DFT results

Experimentally, NaBr (NaCl structure, Fm-3m) has a band gap of 7.5 eV (approximate value).
Task: estimate the GW (G₀W₀@PBEsol) result for cubic NaBr (sodium bromide) (Pm$\bar{3}$m).
Answer: calculated lowest direct bandgap 5.776 eV

Q: What does PBE give for Al4Te2SeS (Pm) (remark: doubtful)?
A: The m$_e$* is 0.57 m_e.

Q: What does HSE06 give for trigonal HfSSe (P3m1) (shear strain of +3% between the [1$\bar{1}$00] and [11$\bar{2}$0] directions)?
A: The calculated lowest direct bandgap is 2.178 eV.

Task: estimate the PBE result for a sheet of SSeSn.
Answer: a 6.552 Å, length of lattice vector b 11.35 Å, nearest-neighbor distance averaged over all atoms 2.642 Å and thickness d from the bottommost to the topmost atom 3.239 Å

Task: estimate the revPBE result for tetragonal NbO$_6$RuSr$_2$ (I4/m) (under biaxial strain of +1.6% in the (001) plane).
Answer: net spin moment 0.10 Bohr magnetons per atom

Measurements on AlSb (F-43m) find a smallest direct gap of 2.22 eV (single crystal, 300 K, p-type, electroreflectance).
Task: estimate the PBE0 result for wurtzite aluminium antimonide (lattice fixed to that of GaSb).
Answer: calculated lowest direct bandgap 2.341 eV

As measured, MgB2 (P6/mmm) at ambient pressure has a volume of 9.68 Å³/atom (diffraction).
Task: estimate the PBE result for hexagonal magnesium diboride (at 3 GPa).
Answer: volume 9.4 Å³/atom

Q: What does PBE give for monoclinic C$_{12}$Dy$_8$Fe$_5$ (C2/m) (remark: 4f levels left out)?
A: The calculated E$_g$ sampled on the k-grid (possibly larger than the full-zone gap, set to 0 when less than 0.1 eV) is 0.00 eV.

As measured, BBa3O3P (P63/mmc) has a volume of 22.13 Å³/atom (diffraction).
Task: estimate the PET-MAD-S 1.6+D3(BJ) (machine-learned potential) result for hexagonal BBa$_3$O$_3$P (P6$_3$/mmc).
Answer: volume 22.1 Å³/atom

Task: estimate the PBEsol result for trigonal HgS$_2$Te$_2$Zn$_3$ (P3m1) (under biaxial strain of -0.5% in the (0001) plane).
Answer: volume 24.8 Å³/atom

Task: estimate the PBEsol result for cubic Li$_5$OSb (F$\bar{4}$3m).
Answer: calculated electronic band gap 0.83 eV

Task: estimate the PBEsol result for tetragonal O$_6$ReW (P4/mmm) (at 3 GPa).
Answer: calculated electronic band gap 0.00 eV

Q: What does PET-MAD-S 1.6 (machine-learned potential) give for hexagonal TaP (tantalum monophosphide) (P$\bar{6}$m2)?
A: The lowest ω$_{opt}$(Γ) (< 0 if imaginary) is 345.4 cm^-1.

Task: estimate the PBEsol result for PbGeSi2O8 (C2/m).
Answer: B$_0$ 231 GPa

Task: estimate the PET-OMat-S (machine-learned potential) result for InGaN2 (R3m).
Answer: heat of formation -0.17 eV per atom

Q: What does MACE-MPA-0 (machine-learned potential) give for tetragonal InLiO (P$\bar{4}$2m)?
A: The lowest ω$_{opt}$(Γ) (< 0 if imaginary) is -218.8 cm^-1.

Task: estimate the r²SCAN result for monoclinic C$_2$CsLuO$_6$ (C2/c) (ε_[100] = -2%, uniaxial).
Answer: m$_e$* 1.06 m_e

Task: estimate the PBE result for a sheet of PtS2.
Answer: E$_{vac}$ − E$_{CBM}$ 4.61 eV

Task: estimate the PBEsol result for cubic VN (vanadium mononitride) (Fm$\bar{3}$m) (lattice fixed to that of NbN).
Answer: near-Fermi-level density of states (DOS, window half-width ≈ 0.2 eV) 1.157 states/eV per atom and maximum spin magnetic moment on a single atom 0.346 μB

Q: What does PBE give for monoclinic AlO$_7$ScSi$_2$ (C2) (under biaxial strain of +0.75% in the (100) plane)?
A: The elastic strain energy is 0.791 meV/atom and the mean in-plane stress σ$_∥$ (positive = tensile) is 1.847 GPa.

Task: estimate the PBE+U result for monoclinic Al$_7$Bi$_4$FeO$_{18}$ (P2).
Answer: heat of formation -2.71 eV per atom

Experiment gives In0.5Al0.5N (alloy, wurtzite, P63mc) an optical gap of 2.56 eV (film, sputtered on sapphire, degenerate n-type 10^20-10^21 cm-3, Burstein-Moss shifted).
Q: What does PBE give for trigonal ordered In$_{0.5}$Al$_{0.5}$N (P3m1) (uniaxial strain ∥ [0001]: +2%, transverse dimensions constant)?
A: The calculated electronic band gap is 0.70 eV.

Q: What does LDA give for monoclinic Ge$_2$S$_5$Sb$_2$ (Cm) (ε_[001] = -0.8%, uniaxial) (remark: doubtful: the gap is so narrow that the bands may be crossed or inverted)?
A: The calculated electronic band gap is 0.13 eV.

Task: estimate the LDA result for Th2Co17 (R-3m).
Answer: near-Fermi-level density of states (DOS, window half-width ≈ 0.4 eV) 1.385 states/eV per atom, spin polarisation of the electronic states near the Fermi level -47.25 % and maximum spin magnetic moment on a single atom 1.483 μB

Q: What does GW (G₀W₀@PBE) give for cubic BiK$_2$O$_6$Ta (Fm$\bar{3}$m)?
A: The calculated lowest direct bandgap is 1.954 eV.

Q: What does PBE give for orthorhombic ordered Sn$_{0.5}$Ge$_{0.25}$Si$_{0.25}$ (Pmm2) (uniaxial strain ∥ [001]: +1%, transverse dimensions constant)?
A: The elastic strain energy is 0.663 meV/atom and the uniaxial tensile stress (negative in compression) is 0.789 GPa.

Task: estimate the r²SCAN result for hexagonal BaGa$_4$Ti (P6/mmm).
Answer: near-Fermi-level density of states (DOS, window half-width ≈ 0.2 eV) 0.432 states/eV per atom, spin polarisation of the electronic states near the Fermi level 2.87 % and maximum spin magnetic moment on a single atom 1.133 μB

Q: What does LDA give for hexagonal GaInO$_6$Y$_2$ (P$\bar{6}$m2) (at 6 GPa)?
A: The m$_e$* is 0.39 m_e.

Q: What does PBE give for orthorhombic Al$_2$HfO$_6$Pb (Imm2)?
A: The a is 5.449 Å, the length of lattice vector b is 7.524 Å, the cell parameter along the c axis is 5.286 Å, the density is 8.209 g/cm3 and the nearest-neighbor distance averaged over all atoms is 1.980 Å.

Q: What does MACE-MPA-0 (machine-learned potential) give for AlP3N4 (Pmm2) (remark: doubtful: it includes the strain energy of another functional's geometry)?
A: The heat of formation is 0.15 eV per atom.

Task: estimate the r²SCAN result for trigonal AsGaInN (P3m1) (under biaxial strain of +1% in the (11$\bar{2}$0) plane).
Answer: near-Fermi-level density of states (DOS, window half-width ≈ 0.2 eV) 0.085 states/eV per atom, elastic strain energy 2.080 meV/atom and mean in-plane stress σ$_∥$ (positive = tensile) 1.762 GPa

Q: What does HSE03 give for monoclinic ordered Sn$_{0.125}$Si$_{0.875}$ (Pm) (under biaxial strain of +0.75% in the (100) plane)?
A: The calculated electronic band gap is 0.37 eV.